GdCd4O(BO3)3 (space group Cm) was studied in DFT (LDA), where its computed bandgap equals 2.13 eV.
PbO-type iron(II) telluride was studied in RPBE, where its ΔH_f equals -0.10 eV/atom.
Within DFT (r2SCAN), CrVO4-type indium vanadate is found to have a bulk modulus B_0 of 88 GPa. In experiments on it, the bulk modulus is 69 GPa (CrVO4-type).
thallium metal (space group P63/mmc) was studied in r2SCAN+D4, where its lattice parameter a equals 3.514 Å and its c-axis lattice parameter equals 5.532 Å. In experiments on it, a = 3.45, c = 5.514 Å (hexagonal).
sinoite (disilicon dinitride oxide) was studied in optB86b-vdW, where its mean atomic volume equals 12.0 Å³ per atom. As measured, it has a volume of 11.82 Å³/atom (diffraction).
perovskite potassium nickel trifluoride (space group Pm-3m) was studied in r2SCANh, where its bulk modulus B_0 equals 91 GPa. In experiments on KNiF3 (Pm-3m), the bulk modulus is 85.1 GPa (adiabatic).
Sc2Co (space group I4/mcm) was studied in MACE-MPA-0 (a learned potential that was trained on PBE), at its own relaxed structure and not DFT's, where its ΔH_f equals -0.26 eV/atom. As measured, it has a formation enthalpy of -80.2 kJ/mol (give or take 0.02, by direct synthesis calorimetry).
BaAg2SnS4 (space group I222) was studied in PBE0, where its computed bandgap equals 2.09 eV. When it is measured, the band gap is 1.77 eV (powder, UV-Vis-NIR diffuse reflectance).